Computed values

Formula & Symmetry & System & Functional & Remark & top zone-centre optical mode [1/cm] & experimental value \\
\hline
Cd2PbS2Te & I-4m2, #119 & - & SevenNet-l3i5 (machine-learned potential) & without LO-TO splitting & 234 & - \\
ScRhPt2 & P4/mmm, #123 & +2% [100] uniaxial strain & PET-OMat-S (machine-learned potential) & without LO-TO splitting & 231 & - \\
ZrV5Ga2N2 & Amm2 & - & r²SCAN & without LO-TO splitting & 612 & - \\
Zn3Se2Te & Imm2, #44 & - & PET-MAD-S 1.6 (machine-learned potential) & without LO-TO splitting & 217 & - \\
K3YNb2O8 & P-3m1 & - & r²SCAN & without LO-TO splitting & 898 & - \\
In3AlAs3Sb & Pmm2, #25 & P = 0.5 GPa & r²SCAN & without LO-TO splitting & 339 & - \\
KNaCdS2 & I-4m2, #119 & - & r2SCAN+D3(BJ) & without LO-TO splitting & 303 & - \\
Cd4SSe2Te & R3m, #160 & - & PET-MAD-S 1.6 (machine-learned potential) & without LO-TO splitting & 216 & - \\
Hf2C & R-3m, #166 & - & PET-OMAD-S (machine-learned potential) & without LO-TO splitting & 605 & - \\
GaAl6As7 & R3m & - & GFN1-xTB (tight binding) & without LO-TO splitting & 373 & - \\
Cs4OBrI & I4mm & - & r²SCAN & without LO-TO splitting & 208 & - \\
rhombohedral Al4C3 & - & +3.38% shear deformation between [1-100] and [0001] & r²SCAN & without LO-TO splitting & 883 & unstrained Al4C3 (R-3m): highest zone-centre phonon = 864.4 cm⁻¹ (powder, Raman) \\
Ir7Rh & Fm-3m, #225 & - & PBEsol & without LO-TO splitting & 222 & - \\
Ge4Sn2S4TeSe & Cm, #8 & -0.5% (001) biaxial strain & PBEsol & without LO-TO splitting & 247 & - \\
Cu2Al2S3Te & C2 & +0.75% biaxial strain in the (100) plane & r²SCAN & without LO-TO splitting & 423 & - \\
Cs2K2ZnBi2 & R-3m, #166 & - & LDA & without LO-TO splitting & 263 & - \\
CuAg2Pd & I4/mmm, #139 & - & PET-MAD-S 1.6 (machine-learned potential) & without LO-TO splitting & 198 & - \\
TiPt2S2Se4 & P3m1, #156 & P = 1 GPa & GFN1-xTB (tight binding) & doubtful: it relaxed to a cell whose proportions differ from the given one's by over 8%; without LO-TO splitting & 273 & - \\
Zr2Ti2GeSi & P4mm, #99 & +1% (001) biaxial strain & HISS & without LO-TO splitting & 352 & - \\
BiSCl & P2_1/m, #11 & - & rVV10 & without LO-TO splitting & 254 & - \\
MoCo & P4/mmm, #123 & +2% (001) biaxial strain & PET-OMat-S (machine-learned potential) & without LO-TO splitting & 213 & - \\
cubic CsCdCl3 & Pm-3m & +4.5% biaxial strain in the (001) plane, other dimensions held & SevenNet-0+D3(BJ) (machine-learned potential) & without LO-TO splitting & 199 & - \\
Cs2AuCuSe2 & C2/m & - & r2SCAN+D3(BJ)-ATM & without LO-TO splitting & 310 & - \\
In3Al2P3As2 & R3m & at 6 GPa & r²SCAN & without LO-TO splitting & 476 & - \\